DFT results

formula & space group & system & measured & method & result \\
\hline
InGaAl2P4 & I-4 & - & - & PET-MAD-S 1.6 (machine-learned potential) & volume 22 A^3/atom \\
IrRhIn₂ intermetallic & Pmmm, no. 47 & - & - & DFT (PBEsol) & volume 16 A^3/atom \\
magnesium hafnium arsenide MgHf₃As₄ & Pm3̄m, no. 221 & - & - & vdW-DF3-opt1 & average DOS within approximately ±0.2 eV of the Fermi level 0.315 states/eV per atom; Voigt–Reuss–Hill shear modulus 67.87 GPa; Hill Young's modulus E_H 170.6 GPa; c11 281.8 GPa; c12 34.43 GPa; c44 44.36 GPa \\
Cu3Au-type Pt₃Pb & - & - & volume = 16.71 Å³/atom (diffraction) & hybrid DFT (HSE06) & volume 17 A^3/atom \\
stannite Cu₂ZnGeSe₄ & - & (001)-plane biaxial strain: +2% & - & DFT (PBEsol) & E_strained − E_unstrained 3.980 meV/atom; mean biaxial stress (tension positive) 1.448 GPa \\
CsInBr3 & Imm2 & -3% biaxial strain in the (001) plane & - & DFT (r2SCAN) & min. optical phonon freq. at Γ (imag. as negative) 21.15 1/cm; mean high-frequency relative permittivity 2.909; isotropically averaged refractive index n(λ → ∞) 1.706 \\
Ta₂MoCN₂ & Pm, no. 6 & - & - & DFT (r2SCAN) & average DOS within approximately ±0.2 eV of the Fermi level 0.164 states/eV per atom; Drude ħω_p (rms average over x, y and z) 3.184 eV; directionally averaged resistivity–mean free path product 29.32 10⁻¹⁶ Ω m² \\
1T-SiTe₂ & - & (0001)-plane biaxial strain: +2.4% & - & M06-SX & average DOS within approximately ±0.2 eV of the Fermi level 0.302 states/eV per atom; mean Fermi speed 4.760 10⁵ m/s \\